Computed values

orthorhombic TaBiPb2O6 [Pmm2] | LDA+U | calculated E_g: 1.33 eV
trigonal ordered Zr0.2Ti0.8Se2 [P-3m1], at 2 GPa | HSE06+D3(BJ) | calculated E_g: 0.00 eV
orthorhombic NiCo3Ir [Imm2], +2% biaxial strain in the (010) plane, other dimensions held | rVV10 | density of electronic states g(E) within roughly 0.4 eV on either side of the Fermi level: 1.428 states/eV per atom | largest single-site spin moment (m_max): 1.756 μB | energy relative to the unstrained structure: 13.85 meV per atom | mean in-plane stress (negative in compression): 8.738 GPa
cubic krypton [Fm-3m] | r²SCAN+D3(BJ) | average volume per atom: 45.5 Å3/atom
PdCoNi2Si8 [R-3m], at 6 GPa | HSE06 | average volume per atom: 13.0 Å3/atom
CdGeTeO6 [P312] | LDA | calculated direct band gap: 2.326 eV
trigonal YGeTaO6 [P312], -3% biaxial strain in the (0001) plane, other dimensions held | mBJ | electron effective mass: 1.20 m₀
monoclinic Cu3AgSe2 [C2/m] | MACE-MPA-0 (machine-learned potential) | average volume per atom: 18.0 Å3/atom
cubic InCoFeTi [F-43m], on the lattice of TiFeCoAl | MACE-MPA-0 (machine-learned potential) | G_H: 115.5 GPa | polycrystalline Young's modulus (Hill): 303.0 GPa | elastic tensor component C11: 367.5 GPa | elastic tensor component C12: 219.5 GPa | elastic tensor component C44: 155.6 GPa | Hill-averaged Poisson ratio: 0.312
C6H5FN2 [P-1], at 6 GPa | HSE06+BSE | binding energy E_b of the lowest-energy direct exciton: 1.263 eV | lowest bright exciton energy: 3.288 eV | n(589 nm) with excitonic effects: 2.026
rhombohedral Ag2TeBr6 [R-3] | vdW-DF-cx | calculated E_g: 1.56 eV
tetragonal SnCo4Mn3 [P4/mmm] | SOGGA | average volume per atom: 11.9 Å3/atom
tetragonal SnNi2La2SiP2 [P4mm] | PET-OMat-S (machine-learned potential) | average volume per atom: 20.8 Å3/atom
rhombohedral Sb2Se2Te [R3m], +2.25% shear strain between [11-20] and [1-100] | r²SCAN+D3(BJ) | energy relative to the unstrained structure: 1.451 meV per atom | tangential stress: 0.716 GPa
RuNi5Cu4 [P4/mmm] | SOGGA | average volume per atom: 11.0 Å3/atom
orthorhombic Bi2GeO5 [Cmc2_1], +2% biaxial strain in the (100) plane, other dimensions held | PET-OMAD-S (machine-learned potential) | energy relative to the unstrained structure: 4.867 meV per atom | mean in-plane stress (negative in compression): 2.458 GPa
rhombohedral carbon bisulfide [R-3c], at 1 GPa | rVV10 | average volume per atom: 23.1 Å3/atom
rock-salt yttrium monosulphide | r2SCAN | average volume per atom: 21.1 Å3/atom; vs expt.: volume = 20.65 Å³/atom (diffraction)
orthorhombic Zn2OCl2 [Fddd], +1% uniaxial strain along [001] | r2SCAN | average volume per atom: 16.9 Å3/atom
Cu3AuS2 [R32], +4.5% uniaxial strain along [0001], other dimensions held | N12-SX | calculated direct band gap: 2.256 eV
Sc3RhCo2 [I4/mmm] | BEEF-vdW | net magnetization: 0.05 μ_B/atom
tetragonal LuAsSb [P4/nmm] | r2SCAN (remark: without LO-TO splitting) | highest-frequency Γ mode without LO–TO splitting: 152 1/cm
rhombohedral GaNi2BiO6 [R3], -3.6% biaxial strain in the (11-20) plane | r²SCAN+rVV10 | net magnetization: 0.20 μ_B/atom
monoclinic Ag2InYBa2S2Se4 [C2/m], +1.5% uniaxial strain along [100] | mBEEF | calculated E_g: 1.08 eV
orthorhombic Hf2BiKO6 [Amm2] | PBEsol | average volume per atom: 13.9 Å3/atom
KBa2O6I [R-3] | revTPSS | E_onset (α = 10 μm⁻¹): 5.075 eV | power reflection coefficient at 589 nm: 10.39 % | refractive index at 589 nm: 1.952 | imaginary part of the refractive index at 589 nm: 0.000 | refractive index at 193 nm: 2.382 | imaginary part of the refractive index at 193 nm: 0.420
orthorhombic Sc2S2Se [Immm] | PBE0 | calculated direct band gap: 3.301 eV
rhombohedral MgNi2AgSc4 [R-3m] | LDA | calculated E_g: 0.00 eV
C2H8N4O3 [P21/c], at 1.5 GPa | r²SCAN+D3(BJ) (remark: doubtful) | electron effective mass: 2.22 m₀
triclinic C4H4TlI3N2 [P-1] | rVV10 (remark: doubtful) | hole conductivity effective mass (directional harmonic mean): 3.143 m₀
monoclinic Mg2Ge3ZnS6 [P2/m], at 9 GPa | r²SCAN+rVV10 | calculated E_g: 0.00 eV
MgV2O2F8 [C2/m] | CAM-B3LYP | calculated E_g: 8.86 eV